First-principles data

Crystal; Space group; Method; Volume [Å³ per atom]; expt.
alpha-rubidium tetrafluoroaluminate; No. 127; GGA-PBE; 14.6; volume = 13.74 Å³/atom (diffraction)
IrCu3Al4; No. 123; r²SCAN; 13.1; -
rhombohedral arsenic; -; r²SCAN+rVV10; 21.9; volume = 21.30 Å³/atom (4 K, diffraction)
manganese pyrovanadate (Mn2V2O7); No. 162; r²SCAN+U; 15.0; Mn2V2O7 (C2/m): volume = 12.85 Å³/atom (diffraction)
V5Ge3B; P63/mcm; GGA-PBE; 12.8; -
Sc7ZrTi; No. 40; r²SCAN; 23.8; -
Na3MnThCl9; No. 150; r²SCAN+U+rVV10; 26.5; -
Rb2Pt3Au2; No. 166; r²SCAN; 25.5; -
CdCl2-type ZnBr2; R-3m; r²SCAN; 26.5; ZnBr2 (I41/acd): volume = 29.42 Å³/atom (diffraction)
Rb6Fe2O5; No. 8; r²SCAN; 22.4; -
NaIrSn4; No. 140; r²SCAN; 24.6; -
niobium nitride (NbN); No. 187; r²SCAN; 10.8; NbN (Fm-3m): volume = 10.47 Å³/atom (diffraction)